DFT results

1. MnP2O6 (C2/c, No. 15): r2SCAN+U magnetic moment 0.28 μB/atom
2. potassium copper fluoride K3Cu2F7 (I4/mmm, No. 139): r2SCAN meta-GGA magnetic moment 0.00 μB/atom
3. MnSnB2O6 (R-3, No. 148): r2SCAN+U magnetic moment 0.00 μB/atom [experiment: saturation moment per atom 0.502 μB (powder, in a saturating field, 1.8 K, saturation magnetization in fields up to 14 T)]
4. MnSe2O5 (C2/c, No. 15): r2SCAN+U magnetic moment 0.00 μB/atom
5. barium nickel oxide Ba6Ni5O15 (R32, No. 155): r2SCAN+U magnetic moment 0.08 μB/atom
6. FeNbTe2 (P21/c): r2SCAN+rVV10 magnetic moment 0.50 μB/atom
7. MgCr3S6O24 (R3, No. 146): r2SCAN meta-GGA magnetic moment 0.24 μB/atom
8. beta-Fe2O5P: r2SCAN meta-GGA magnetic moment 0.00 μB/atom
9. VPS4 (C2/m, No. 12): r2SCAN+rVV10 magnetic moment 0.00 μB/atom
10. barium palladium oxide Ba3Pd20O40 (Cm, No. 8): r2SCAN meta-GGA magnetic moment 0.10 μB/atom
11. Sc3Te (Cmcm): r2SCAN meta-GGA magnetic moment 0.25 μB/atom
12. CoNb4S8 (P63/mmc): r2SCAN meta-GGA magnetic moment 0.00 μB/atom